First-principles data

GeSe, two-dimensional (2D) nanosheet, biaxial in-plane strain ε = +1.5%
functional: r²SCAN
ionisation energy: 4.9 eV

hafnium zirconium titanium sulfide HfZrTi$_2$S$_8$ in P3m1
functional: optB88-vdW
volume: 21 Å³ per atom

Pb3HfNb2O9 in Cmmm, on the lattice of Pb3HfTi2O9
functional: PBEsol
average DOS within approximately ±0.4 eV of the Fermi level: 0.288 states/eV per atom

GeO$_4$Ti in Cmmm
functional: PBEsol
volume: 10 Å³ per atom

In6PAs3Sb2 in P3m1, +2.4% biaxial strain in the (0001) plane
functional: PBE
average DOS within approximately ±0.4 eV of the Fermi level: 0.513 states/eV per atom
strain energy per atom: 6.427 meV/atom
average in-plane stress (tensile positive): 1.694 GPa

As$_4$Ga$_4$InP in Cm
functional: HSE06@PBE
calculated E$_g$^dir: 0.808 eV

tin carbide Sn$_5$C$_3$ in P$\bar{4}$3m
functional: r²SCAN
average DOS within approximately ±0.2 eV of the Fermi level: 0.170 states/eV per atom
G$_{VRH}$: 42.29 GPa
Hill-averaged Young's modulus: 109.7 GPa
elastic stiffness c11: 133.7 GPa
elastic stiffness c12: 68.37 GPa
elastic stiffness c44: 50.29 GPa

rubidium tantalum niobium oxide Rb$_2$TaNbO$_6$ in Fm$\bar{3}$m
functional: r²SCAN
volume: 13 Å³ per atom

Fe-Co compound Fe$_3$Co$_2$ in I4/mmm, (001) in-plane biaxial strain of +2.25%, no out-of-plane cell relaxation
functional: PBEsol
largest atomic spin magnetic moment: 2.755 Bohr magnetons
average in-plane stress (tensile positive): 9.666 GPa

high-temperature tetragonal NbO$_5$P, -3% isotropic strain within the (001) plane
functional: PBE
volume: 12 Å³ per atom
measured: unstrained NbO5P (P4/n): volume = 11.97 Å³/atom (diffraction)

Y2ScInN4 in P4mm
functional: LDA
remark: doubtful: the gap is so narrow that the bands may be inverted
electron effective mass m*: 0.18 m_e

simple cubic Bi
functional: PET-MAD-S 1.6 (machine-learned potential)
compression modulus: 47 GPa
measured: Bi (R-3m): bulk modulus = 31.3 GPa (293 K)

sodium indium bromide NaInBr$_4$ in P3m1
functional: HSEsol
calculated E$_g$^dir: 0.422 eV

MoSe$_2$Te$_2$Ti in P3m1, same cell size and shape as WMoSe$_2$Te$_2$
functional: r2SCAN+D3(BJ)
average DOS within approximately ±0.2 eV of the Fermi level: 0.280 states/eV per atom

As$_3$In$_5$P$_2$ in R3m, -1.5% isotropic strain within the (11$\bar{2}$0) plane
functional: PBE+D3(BJ)
remark: doubtful: the gap is so narrow that the bands may be crossed or inverted
calculated E$_g$^dir: 0.054 eV
measured: As3In5P2 (alloy, F-43m): band gap = 0.79 eV (film, 77 K, photoluminescence)

Mg6Sb3As in R-3m
functional: MACE-MPA-0 (machine-learned potential)
ΔH$_f$: -0.3 eV atom⁻¹

Cl$_3$HRb$_4$ in P4/mmm, -0.5% isotropic strain within the (100) plane
functional: PBEsol
volume: 33 Å³ per atom

indium aluminum nitride InAlN$_2$ in Pmn2$_1$
functional: HSE06
calculated E$_g$^dir: 2.066 eV
measured: Al0.5In0.5N (alloy, wurtzite, P63mc): optical gap = 2.56 eV (film, sputtered on sapphire, degenerate n-type 10^20-10^21 cm-3, Burstein-Moss shifted)

indium gallium antimonide In$_4$GaSb$_5$ in R3m
functional: PBE
volume: 35 Å³ per atom

CuAlTe2 in P3m1, at 4 GPa
functional: LDA
remark: without LO-TO splitting
top zone-centre optical mode: 388 cm^-1

2H-GaSb
functional: PBEsol
ρ: 5.568 g/cm^3
mean nearest-neighbor separation: 2.644 Å
lattice constant a: 4.309 Å
unit-cell parameter c: 7.103 Å
mean Sb-site bond distance (CN = 4): 2.647 Å
measured: GaSb (F-43m): density = 5.61 g/cm³ (300 K)

indium gallium arsenide InGaAs$_2$ in Aem2, uniaxially strained by -1.5% along [001], zero transverse strain
functional: PBEsol
strain energy per atom: 1.760 meV/atom
σ$_{uniaxial}$ (tensile > 0): -1.318 GPa

Mn-Cu-Zn compound MnCu$_4$Zn in P6$_3$mc
functional: PBE
total magnetic moment per atom: 0.6 Bohr magnetons per atom

AlRh2 in I4/mmm
functional: PBE
average DOS within approximately ±0.2 eV of the Fermi level: 1.179 states/eV per atom
⟨v$_F$⟩: 2.934 10⁵ m/s